Computed values

When Na4BeH6 (space group Cc, no. 9) is calculated with r²SCAN, the conduction-band effective mass at 12° from the a axis is 1.4 m_0, the electron effective mass along the b axis is 3.2 m_0 and the electron effective mass m_e* at 12° from the (001) normal is 3.6 m_0.

When HfTiCo2Sb2 (space group Pm, no. 6) is calculated with r²SCAN, the second-order elastic constant C44 is 76.1 GPa, the second-order elastic constant C55 is 76.7 GPa, the second-order elastic constant C66 is 105 GPa, the second-order elastic constant C15 is 0.3 GPa, the second-order elastic constant C25 is 0.0 GPa and the second-order elastic constant C35 is 0.0 GPa.

We ran r²SCAN+rVV10 on ZnAs2F8 (space group C2/c, no. 15) and found that its conduction-band effective mass is 1.20 m_0.

We ran r²SCAN+rVV10 on RbTmMgTe3 (space group Cmcm, no. 63) and found that its energy separation ΔE to the next valence band is 0.00 eV.

When Nb2PdSn (space group P21/m, no. 11) is calculated with r²SCAN (remark: metallic, and in good metals electrons carry most of the heat), the K/μ is 2.96, the longitudinal sound velocity v_L is 4.70 km s⁻¹, the transverse acoustic velocity is 2.27 km s⁻¹, the mean acoustic wave velocity is 2.55 km s⁻¹, the θ_D is 289 K and the κ_ph,min is 0.74 W/m-K.

When Ca7Rh2Au2 (space group Imm2, no. 44) is calculated with r²SCAN, the N(E_F) is 0.40 per eV per atom.

When LiCrGeS3 (space group P21/m, no. 11) is calculated with r²SCAN+rVV10, the in-plane m_e* is 1.9 m_0, the density of states effective mass for electrons is 5.4 m_0, the conduction band effective density of states N_c at 300 K is 3.1e+20 per cm³, the energy separation to the next conduction band of the same spin is 0.01 eV, the effective mass of holes is 1.4 m_0 and the in-plane hole effective mass is 0.95 m_0.

We ran r²SCAN+U on MnW(PO4)2 (space group P21/m, no. 11) and found that its density of states effective mass for electrons is 6.2 m_0, its conduction band effective density of states N_c at 300 K is 3.9e+20 per cm³, its energy separation to the next conduction band of the same spin is 0.93 eV, its effective mass of holes is 5.9 m_0, its hole DOS effective mass is 5.2 m_0 and its hole effective density of states (Nv) at 300 K is 2.9e+20 per cm³.

When La3Pt4 (space group R-3) is calculated with r²SCAN, the E_form is -1.2 eV per atom.

We ran r²SCAN+rVV10 on full-Heusler Ba2AuSb and found that its K/μ is 1.89, its longitudinal sound velocity v_L is 2.96 km s⁻¹, its transverse acoustic velocity is 1.65 km s⁻¹, its mean acoustic wave velocity is 1.84 km s⁻¹, its θ_D is 168 K and its κ_ph,min is 0.33 W/m-K.

When CsInCl2 (space group C2/m, no. 12) is calculated with r²SCAN+rVV10 shifted to the HSE06 gap, the principal refractive index at 589 nm (6° from a) is 1.94, the refractive index at 589 nm nearly normal to the ab plane is 2.01 and the real part of the refractive index for E ∥ b at 589 nm is 2.01.

We ran r²SCAN on La3Zn8In3 (space group Immm, no. 71) and found that its imaginary part of the interband dielectric function at 0.5 eV is 77, its imaginary part of the interband dielectric function at 0.75 eV is 59, its imaginary part of the interband dielectric function at 1 eV is 45, its imaginary part of the interband dielectric function at 1.25 eV is 44, its imaginary part of the interband dielectric function at 1.5 eV is 31 and its imaginary part of the interband dielectric function at 2 eV is 21.

When La5HgTe4 (space group I4/m, no. 87) is calculated with r²SCAN+rVV10, the imaginary part of the interband dielectric function at 3 eV is 4.8 and the imaginary part of the interband dielectric function at 5 eV is 7.5.

When Ca5NbN5 (space group Cm, no. 8) is calculated with r²SCAN, the E_hull is 18 meV/atom, the energy of cohesion is 4.96 eV per atom and the density is 3.36 g/cm^3.

When Zr2Zn16In (space group R3m, no. 160) is calculated with r²SCAN, the partial DOS of Zr 4d states at E_F per eV and Zr atom is 1.03, the partial DOS of Zn 3d states at E_F per eV and Zn atom is 0.006, the partial DOS of In 5s states at E_F per eV and In atom is 0.025 and the partial DOS of In 5p states at E_F per eV and In atom is 0.18.

When SrNi2Sn2 (space group Fddd) is calculated with r²SCAN, the Ni quadrupolar coupling constant C_Q (absolute value) is 7.02 MHz, the Ni NQR frequency ν_NQR (highest line) is 3.69 MHz, the EFG V_zz (Sn) is 21.7 ×10²¹ V/m² and the quadrupole asymmetry parameter for tin is 0.28.

We ran r²SCAN on D023-ZrGa3 and found that its bulk elastic modulus is 107 GPa.

We ran r²SCAN on LaNi2Au (space group Pmma, no. 51) and found that its theoretical bandgap energy is 0.0 eV.

We ran r²SCAN on Nb2Co3Ga2 (space group R3m, no. 160) and found that its bulk elastic modulus is 187 GPa.

When La6Ag3N (space group P21/c, no. 14) is calculated with r²SCAN, the average volume per atom is 29 Å^3/atom.

We ran r²SCAN on Ba6Sr3Pd (space group R-3m, no. 166) and found that its average volume per atom is 58 Å^3/atom.

We ran r²SCAN on La2PdSi (space group P21/m, no. 11) and found that its interband ε_2 averaged over 800–2500 nm is 30.

We ran r²SCAN on the 119Sn Mössbauer spectrum of PtSn (space group Pnma, no. 62) and found that its δ(Sn) relative to CaSnO3 or SnO2 is 1.73 mm/s, its quadrupole splitting (QS) at the Sn site is -0.83 mm/s, its EFG V_zz (Sn) is 9.13 ×10²¹ V/m² and its quadrupole asymmetry parameter for tin is 0.77.

When Li5SbS (space group P4/mmm) is calculated with r²SCAN, the average atomic basin volume of lithium from Bader analysis is 3.8 Å^3, the average atomic basin volume of antimony from Bader analysis is 57.0 Å^3 and the average atomic basin volume of sulfur from Bader analysis is 41.4 Å^3.

We ran HSE on BaZn(BO3)F (space group P-6, no. 174) and found that its theoretical direct band gap is 6.10 eV and its bandgap calculated with spin–orbit coupling (SOC) is 5.46 eV. Experimentally, BaZn(BO3)F (P-6) has an optical gap of 5.56 eV (UV cut-off).

We ran r²SCAN on TaNi2Rh (space group P4/mmm, no. 123) and found that its bulk elastic modulus is 255 GPa.

When SrPtCu (space group Imma) is calculated with r²SCAN, the partial DOS of Sr 4d states at E_F per eV and Sr atom is 0.24, the partial DOS of Pt 5d states at E_F per eV and Pt atom is 0.099 and the partial DOS of Cu 3d states at E_F per eV and Cu atom is 0.048.

When SrMg2Zn2Sn2 (space group R-3m) is calculated with r²SCAN, the average atomic basin volume of strontium from Bader analysis is 22.0 Å^3, the average atomic basin volume of magnesium from Bader analysis is 6.8 Å^3, the average atomic basin volume of zinc from Bader analysis is 22.7 Å^3 and the average atomic basin volume of tin from Bader analysis is 42.5 Å^3.

When BaAlGe (space group P213) is calculated with r²SCAN, the average Bader charge of Ba is 1.21 e, the average Bader charge of Al is 0.88 e and the average Bader charge of Ge is -2.09 e.

When Na3LaY2Te6 (space group C2/m, no. 12) is calculated with r²SCAN shifted to the HSE06 gap + spin-orbit coupling, the refractive index n for 589 nm light polarised normal to (001) is 2.74, the real part of the refractive index for E ∥ b at 589 nm is 3.03 and the n (E ∥ a, λ = 589 nm) is 3.03.

We ran r²SCAN on Ti2AgZn (space group P4mm, no. 99) (remark: metallic, and in good metals electrons carry most of the heat) and found that its K/μ is 2.35, its longitudinal sound velocity v_L is 5.18 km s⁻¹, its transverse acoustic velocity is 2.70 km s⁻¹, its mean acoustic wave velocity is 3.02 km s⁻¹, its θ_D is 355 K and its κ_ph,min is 0.92 W/m-K.

When MnNi4Au (space group F-43m, no. 216) is calculated with r²SCAN + spin-orbit coupling, the μ_orb of Ni (spins ∥ a) is 0.041 Bohr magnetons.